At the DFT-PBEsol level, hexagonal Sc₃Li₃Ge₂As (P6̄2m, hexagonal) shows a volume per atom of 16.9 Å^3/atom.

At the DFT-PBEsol level, Hf4AsSe3 (P-6m2) shows a volume per atom of 18.9 Å^3/atom.

At the r2SCAN+rVV10 level, tetragonal Pt₂Ge (I4/mmm, tetragonal) shows a volume per atom of 16.4 Å^3/atom.

According to DFT-PBE, tetragonal Sn₂Hg₂K (I4/mmm, tetragonal) has a volume per atom of 31.6 Å^3/atom.

At the DFT-HSE06 level, KLi2YF6 (Fm-3m) shows a volume per atom of 10.4 Å^3/atom.

At the DFT-HSE06 level, Ta3Rh3ZnSb2 (Imm2) shows a volume per atom of 18.6 Å^3/atom.

At the DFT-r2SCAN level, monoclinic TiCa₂SiO₆ (P2₁/c, monoclinic) shows a volume per atom of 10.1 Å^3/atom. When TiCa2SiO6 (Fm-3m) is measured, the volume is 10.17 Å³/atom (diffraction).

According to DFT-r2SCAN, tetragonal TaTlO₃ (P4/nmm, tetragonal) has a volume per atom of 13.5 Å^3/atom.